Calculated properties

We ran r2SCAN on V$_{Cd}^{×}$ (site 2 of 4) in ordered Cd$_{0.875}$Zn$_{0.125}$S (Imm2, No. 44) (32 atoms per supercell) and found that its mean outward shift of the defect site's first shell of neighbours is 0.211 Å and its largest shift of a host atom is 0.405 Å.
When Te$_{Se}$ in ordered Mg$_{0.75}$Zn$_{0.25}$Se (P$\bar{4}$3m, No. 215) (1/16 substitution) is calculated with PBEsol, the substitution energy is 0.83 eV.
We ran PBEsol on the (0 1 0) surface of NbCo$_6$Al$_5$ (Cmmm, No. 65) (slab thickness = 6.1 Å) (remark: doubtful) and found that its net magnetic moment is 0.05 μB per atom.
When the (0 0 1) surface of Y$_2$Se$_3$ (Fddd, No. 70) (slab thickness = 12.1 Å) is calculated with HISS, the calculated band gap is 2.95 eV.
When Al$_{i}^{×}$ in CsH$_4$AlO$_2$F$_4$ (C2/c, No. 15) (24 atoms per supercell) is calculated with HSE06, the largest shift of a host atom is 2.065 Å.
We ran r²SCAN+SOC on the (11-20) surface of LuCuSi (P63/mmc) (4.1 Å film) and found that its ionization potential is 4.13 eV.
Experiment gives undoped Cu3PSe4 (Pmn21) a band gap of 1.35 eV (optical band gap). When Cd$_{Cu}$ (site 1 of 2) in enargite-type Cu$_3$PSe$_4$ (1/12 substitution) is calculated with HSE06 (remark: doubtful), the calculated widest gap near the Fermi level is 0.724 eV.
We ran r2SCAN on Sc$_{W}$ in WMoS$_2$Se$_2$ (Pmn2$_1$, No. 31) (1/4 substitution) (remark: doubtful: it includes the strain energy of another functional's geometry) and found that its substitution energy is -0.26 eV.
We ran DD-r²SCANH on V$_{S}^{×}$ in In$_2$STe$_2$ (Cm, No. 8) (35 atoms per supercell) and found that its calculated widest gap near the Fermi level is 2.292 eV and its calculated gap between filled and empty levels is 2.292 eV.
When In$_{Mo}$ in MoP$_2$ (Cmc2$_1$, No. 36) (x_In = 8.33%) is calculated with HISS, the density of states within about 0.4 eV of the Fermi level is 0.128 states/eV per atom.
We ran r2SCAN on the (1 0 0) surface of PdGeBi (C2/m, No. 12) (slab thickness = 8.8 Å) and found that its density of states within about 0.2 eV of the Fermi level is 0.354 states/eV per atom.
We ran HSE06 on a neutral B-on-Fe antisite (3-fold site) in Fe12B5Si (Immm) (36-atom cell, from the pure elements) (remark: doubtful: it includes the strain energy of another functional's geometry) and found that its formation energy is 1.44 eV.